## InGaN2 (space group R-3m)
r2SCAN0 results
calculated E$_{gap}$: 2.96 eV
measured: In0.5Ga0.5N (alloy, wurtzite, P63mc): band gap 1.75 eV (film, 295 K, optical absorption)

## Ru$_8$Si (space group I4/mmm)
MACE-MPA-0 (machine-learned potential) results
formation energy: 0.01 eV per atom

## RuO$_4$ (space group C2/c), +2% equibiaxial strain in (001)
PET-OMat-S+D3(BJ) (machine-learned potential) results
average volume per atom: 16.2 Å^3/atom

## Ba5Hf4O13 (space group I4/mmm), -2% uniaxial strain along [001]
GGA-PBEsol results
remark: doubtful
directional harmonic mean hole mass ⟨1/m$_h$*⟩⁻¹: 1.413 m0

## CSi$_4$ (space group I4$_1$/amd)
HSE06 results
Debye temperature from elastic wave velocities: 754.4 K

## MgZrO$_3$ (space group R-3)
HSE06 results
mass density: 4.696 g/cm³
⟨d$_{NN}$⟩: 2.037 Å
unit-cell parameter a: 5.328 Å
lattice parameter c: 14.11 Å
average of the 6 shortest interatomic distances from the Mg site: 2.140 Å

## Sn$_2$PbCdTe$_4$ (space group Cmmm)
PET-OMat-S (machine-learned potential) results
average volume per atom: 32.4 Å^3/atom

## Ta$_3$Cr$_2$ (space group I4/mmm), +1.2% equibiaxial strain in (001)
r²SCAN results
unit-cell parameter a: 3.151 Å
lattice parameter c: 15.65 Å
mass density: 13.82 g/cm³
⟨d$_{NN}$⟩: 2.669 Å
shortest Ta nearest-neighbour distance: 2.658 Å
d$_{max}$ from Ta to its first coordination shell: 3.287 Å